DFT results

[DFT (PBEsol)] Ge₂SiN₄ in No. 122, In dopant on a Ge site, 25% In: a-axis lattice constant = 6.924 Å, unit-cell parameter c = 6.694 Å, average of the 4 shortest interatomic distances from the doping site = 2.038 Å, per-atom volume change ΔV/V_0 = 7.024 %
[PBE+D3(BJ)] Sn₂S₃Se in No. 156, vanadium dopant on a Sn site (next to 3 S and 3 Se), 1 in 8: a-axis lattice constant = 3.690 Å, unit-cell parameter c = 11.56 Å, average of the 6 shortest interatomic distances from the doping site = 2.474 Å, per-atom volume change ΔV/V_0 = -2.397 %
[DFT (r2SCAN)] Ge₃SiO₈ in No. 5: a-axis lattice constant = 7.050 Å, b lattice parameter = 7.043 Å, unit-cell parameter c = 7.022 Å, ∠(a, c) of the conventional cell = 90.03 °
[DFT (PBE)] AlGa₅As₆ in No. 146: a-axis lattice constant = 7.012 Å, unit-cell parameter c = 40.02 Å
[DFT (PBEsol)] PtS, (101)-oriented film, about 9 Å thick: a-axis lattice constant = 3.475 Å, b lattice parameter = 7.001 Å, mean nearest-neighbour distance = 2.261 Å, vertical distance between the top and bottom atoms = 7.371 Å
[DFT (PBEsol)] GeSe₂, (110)-oriented film, about 7 Å thick: a-axis lattice constant = 6.621 Å, b lattice parameter = 9.363 Å, mean nearest-neighbour distance = 2.433 Å, vertical distance between the top and bottom atoms = 6.348 Å
[PBE+D3(BJ)] MoTaS₄ in No. 6: a-axis lattice constant = 5.613 Å, b lattice parameter = 3.233 Å, unit-cell parameter c = 6.170 Å, density = 6.311 g/cm^3, mean nearest-neighbour distance = 2.420 Å, ∠(a, c) of the conventional cell = 107.8 °
[DFT (PBE)] rorisite (CaFCl) in No. 129: a-axis lattice constant = 3.906 Å, unit-cell parameter c = 6.965 Å, density = 2.954 g/cm^3, mean nearest-neighbour distance = 2.574 Å, mean separation ⟨d⟩ between calcium and its 4 closest neighbors = 2.370 Å; vs experiment: a = 3.89, c = 6.81 Å (X-ray diffraction)
[DFT (PBEsol)] SnPtS4, sheet: a-axis lattice constant = 3.593 Å, b lattice parameter = 6.205 Å, mean nearest-neighbour distance = 2.413 Å, vertical distance between the top and bottom atoms = 2.799 Å, mean separation ⟨d⟩ between sulfur and its 3 closest neighbors = 2.473 Å
[rev-vdW-DF2] IF₃ in No. 36: a-axis lattice constant = 5.231 Å, b lattice parameter = 7.744 Å, unit-cell parameter c = 6.830 Å, density = 4.415 g/cm^3, mean nearest-neighbour distance = 2.013 Å, mean separation ⟨d⟩ between iodine and its 2 closest neighbors = 1.944 Å
[DFT (PBE)] Fe₄AsP in No. 99 (remark: not the ground state): a-axis lattice constant = 3.578 Å, unit-cell parameter c = 5.719 Å
[DFT (r2SCAN)] double perovskite WNiSr₂O₆ in No. 87: a-axis lattice constant = 5.556 Å, unit-cell parameter c = 7.954 Å; vs experiment: a = 5.56, c = 7.917 Å (300 K, neutron powder diffraction)
[DFT (PBEsol)] OICl in No. 148, F dopant on an O site, 1 in 12: a-axis lattice constant = 16.01 Å, unit-cell parameter c = 6.503 Å, mean shortest interatomic distance from the doping site = 2.315 Å, per-atom volume change ΔV/V_0 = 3.817 %
[DFT (r2SCAN)] Re2C in P63/mmc: a-axis lattice constant = 2.851 Å, unit-cell parameter c = 9.856 Å; vs experiment: a = 2.842, c = 9.858 Å (powder XRD)
[DFT (PBEsol)] CoPt2NiAl4 in Amm2, under +1.5% of biaxial strain in the (001) plane (on the ordered crystal's own axes): a-axis lattice constant = 4.331 Å, b lattice parameter = 5.698 Å, unit-cell parameter c = 8.552 Å
[r²SCAN+D3(BJ)] TiHf₂S₆ in No. 12: a-axis lattice constant = 13.14 Å, b lattice parameter = 3.557 Å, unit-cell parameter c = 8.450 Å
[DFT (PBE)] Al₂PAs in No. 115, Sn dopant on an As site, 1 in 8: a-axis lattice constant = 3.988 Å, unit-cell parameter c = 5.671 Å, average of the 4 shortest interatomic distances from the doping site = 2.611 Å, per-atom volume change ΔV/V_0 = 1.773 %
[DFT (r2SCAN)] NbTa₃ in No. 225, Li dopant on a Ta site (next to 4 Nb and 4 Ta), 1 in 24: a-axis lattice constant = 6.599 Å, average of the 8 shortest interatomic distances from the doping site = 2.807 Å, per-atom volume change ΔV/V_0 = -0.695 %
[rev-vdW-DF2] Ge₂As₂Te₅ in No. 164: a-axis lattice constant = 4.150 Å, unit-cell parameter c = 16.65 Å; vs experiment: a = 4.084, c = 17.01 Å (trigonal)
[DFT (PBE)] InAlAsBi in No. 156, Be dopant on an Al site, 1 in 9: a-axis lattice constant = 4.416 Å, unit-cell parameter c = 7.310 Å, average of the 4 shortest interatomic distances from the doping site = 2.487 Å, per-atom volume change ΔV/V_0 = -1.648 %
[DFT (r2SCAN)] Sn3Se2Te in P-3m1: a-axis lattice constant = 4.345 Å, unit-cell parameter c = 10.60 Å, density = 6.150 g/cm^3, mean nearest-neighbour distance = 3.047 Å, minimum atomic pair distance r_min = 3.024 Å
[DFT (PBE)] NbTaO₅ in No. 6, W dopant on a Nb site, 1 in 4: a-axis lattice constant = 3.856 Å, b lattice parameter = 3.879 Å, unit-cell parameter c = 6.848 Å, average of the 6 shortest interatomic distances from the doping site = 1.960 Å, per-atom volume change ΔV/V_0 = -0.445 %
[DFT (LDA)] PdAs₂ in No. 15: a-axis lattice constant = 6.912 Å, b lattice parameter = 6.161 Å, unit-cell parameter c = 6.148 Å
[DFT (r2SCAN)] RbAsO₂ in No. 57: a-axis lattice constant = 7.416 Å, b lattice parameter = 7.803 Å, unit-cell parameter c = 5.489 Å, density = 4.023 g/cm^3, mean nearest-neighbour distance = 2.022 Å, mean separation ⟨d⟩ between rubidium and its 8 closest neighbors = 3.040 Å; vs experiment: a = 7.297, b = 7.752, c = 5.411 Å (diffraction, on the paper's own axes)
[DFT (PBEsol)] Mn₄N in No. 221: a-axis lattice constant = 3.685 Å; vs experiment: a = 3.85 Å (L'1)
[DFT (PBEsol)] HfSrP₂ in No. 166, Eu dopant on a Sr site, 1 in 7: a-axis lattice constant = 3.848 Å, unit-cell parameter c = 20.25 Å, average of the 6 shortest interatomic distances from the doping site = 2.914 Å, per-atom volume change ΔV/V_0 = -1.047 %
[DFT (r2SCAN)] Ta5NbC3 in Cm: a-axis lattice constant = 16.18 Å, b lattice parameter = 3.115 Å, unit-cell parameter c = 4.947 Å, ∠(a, c) of the conventional cell = 90.00 °
[DFT (LDA)] WC-type NbN in No. 187: a-axis lattice constant = 2.919 Å, unit-cell parameter c = 2.840 Å; vs experiment: a = 2.94, c = 2.79 Å (diffraction)
[DFT (PBE)] GaIn₂Sc₃N₆ in No. 12: a-axis lattice constant = 10.22 Å, b lattice parameter = 4.544 Å, unit-cell parameter c = 6.442 Å, density = 6.087 g/cm^3, mean nearest-neighbour distance = 2.224 Å, ∠(a, c) of the conventional cell = 109.0 °
[rVV10] TaMnSe₂Te₂ in No. 187 (remark: not the ground state): a-axis lattice constant = 3.571 Å, unit-cell parameter c = 13.23 Å
[DFT (PBEsol)] W₂C in No. 60: a-axis lattice constant = 4.717 Å, b lattice parameter = 6.036 Å, unit-cell parameter c = 5.185 Å; vs experiment: a = 4.719, b = 6.017, c = 5.181 Å (single crystal, single-crystal X-ray diffraction, on the paper's own axes)
[DFT (PBEsol)] Pt₂MoSi₃ in No. 26: a-axis lattice constant = 3.481 Å, b lattice parameter = 9.152 Å, unit-cell parameter c = 5.477 Å; vs experiment: a = 3.484, b = 9.151, c = 5.482 Å (293 K, diffraction, on the paper's own axes)